Q: What does r²SCAN+rVV10 give for corundum-type V2O3 [R-3c]?
A: The formation energy is -2.70 eV/atom.
Experimentally, it has a formation enthalpy of -290 kcal/mol (298 K).

Q: What does r²SCAN-L give for perovskite caesium calcium chloride?
A: The formation energy is -2.54 eV/atom.

Task: estimate the vdW-DF2 result for alpha-diiron trioxide [#167].
Answer: elastic constant C33 235 GPa, elastic constant C44 51.0 GPa and elastic constant C66 67.2 GPa
When Fe2O3 (R-3c) is measured, the C33 is 299.2 GPa (single crystal, 298 K, ultrasonic), the C44 is 85.3 GPa and the C66 is 93.5 GPa (hematite, single crystal).

Q: What does DFT-LDA give for perovskite barium zirconium trisulfide?
A: The electronic permittivity is 10.6.

Task: estimate the DFT (PBEsol) result for rutile tin(IV) oxide.
Answer: calculated band gap 0.92 eV
Experiment gives it a band gap of 3.5 eV (rutile).

Q: What does r²SCANh give for columbite manganese(II) niobate?
A: The calculated least direct gap is 3.26 eV.

Task: estimate the BEEF-vdW result for rock-salt rubidium fluoride.
Answer: TO phonon at Γ 125 cm⁻¹
Experiment gives it a zone-centre TO phonon of 156 cm⁻¹ (infrared reflectivity oscillator fit).

Task: estimate the r²SCAN0 result for argyrodite-type Ag8SiS6 [#33].
Answer: lattice constant a 15.108 Å, lattice constant b 7.483 Å and lattice constant c 10.592 Å
Measurements on it find a = 15.024, b = 7.428, c = 10.533 Å (diffraction, on the paper's own axes).

Task: estimate the r²SCANh result for Mo2BC [Cmcm].
Answer: lattice constant a 3.090 Å, lattice constant b 17.354 Å and lattice constant c 3.053 Å

Q: What does r²SCAN+D3 give for LiMnPO4 [Pnma] (remark: D3 may have made this false)?
A: The volume is 10.6 Å³/atom.
Experiment gives LiMnPO4 (Pnma) a volume of 10.81 Å³/atom (diffraction).

Task: estimate the r²SCAN+rVV10 result for orthorhombic BaV2O6·H2O [#19].
Answer: calculated least direct gap 3.53 eV

Q: What does B3LYP give for cubic LaIn3 [#221]?
A: The formation energy is -0.53 eV/atom.
When it is measured, the formation enthalpy is -49.94 kcal/mol (AuCu3 type, 298 K, DTA).

Task: estimate the vdW-DF2 result for rhombohedral CsYTe3O8 [#148].
Answer: lattice constant a 7.584 Å and lattice constant c 29.952 Å
Measurements on it find a = 7.377, c = 28.933 Å (298 K, diffraction).

Task: estimate the MS2 result for orthorhombic Cs2Hg3S4 [#72].
Answer: formation energy -0.65 eV/atom

Q: What does DFT-LDA give for L12 YPt3?
A: The volume is 16.4 Å³/atom.
Experiment gives it a volume of 16.84 Å³/atom (diffraction).

Task: estimate the optB88-vdW result for jeppeite (K2Ti6O13) [C2/m].
Answer: volume 12.8 Å³/atom
Experimentally, K2Ti6O13 (C2/m) has a volume of 12.73 Å³/atom (diffraction).